First-principles data

Calculations on orthorhombic Pt2NiCuAl4 [Amm2] with PBE yield a mean atomic volume of 13.8 Å^3/atom.

With PBEsol, we obtain for monoclinic HfZr2Ti3N6 [C2/m] a mean atomic volume of 10.5 Å^3/atom.

With r2SCAN+D3(BJ), we obtain for GaS [R-3m] a mean atomic volume of 21.7 Å^3/atom. Measurements on GaS (P63/mmc) find a volume of 21.57 Å³/atom (diffraction).

With MACE-MPA-0 (machine-learned potential), we obtain for triclinic ZnIn3Al6 [P1] a mean atomic volume of 20.4 Å^3/atom.

Calculations on BaGaSn4 [P3m1] with PBEsol yield a mean atomic volume of 27.8 Å^3/atom.

Calculations on L11 PtCu [R-3m] with PBEsol yield a mean atomic volume of 13.5 Å^3/atom.

With PET-OMat-S (machine-learned potential), we obtain for tetragonal NaLiCl2 [P4/mmm] a mean atomic volume of 20.4 Å^3/atom.

With PBEsol, we obtain for monoclinic GaAlSbAs [Pm] a mean atomic volume of 25.8 Å^3/atom.

With RPBE, we obtain for normal spinel magnesium indium sulfide a mean atomic volume of 24.1 Å^3/atom. When MgIn2S4 (Fd-3m) is measured, the volume is 21.80 Å³/atom (diffraction).

With rev-vdW-DF2, we obtain for monoclinic MoSn2S6 [C2/m] a mean atomic volume of 21.5 Å^3/atom.

Calculations on B2 YCu with PBE yield a mean atomic volume of 21.1 Å^3/atom.

With PBE+D4, we obtain for Ga2Al2P3As [Pmm2] a mean atomic volume of 20.9 Å^3/atom.